Q: What does GGA-PBE give for Cu3Al (001) (Pmmn) (9.0 Å film)?
A: The density of states within about 0.2 eV of the Fermi level is 0.313 states/eV per atom.

Task: estimate the rev-vdW-DF2 result for the (001) surface of rock-salt ZrN (Fm-3m) (11.4 Å film).
Answer: surface energy 1.76 J/m²

Q: What does PW91 give for wurtzite CdS (11-20) (6.3 Å film)?
A: The ionization potential is 6.07 eV.
Experiment gives CdS (P63mc) an ionisation energy of 7.26 eV (photoemission).

Task: estimate the PET-MAD-S 1.6 (machine-learned potential) result for an Au-on-Mg substitution in MgAl7 (R-3m) (1 in 4).
Answer: substitution energy -1.38 eV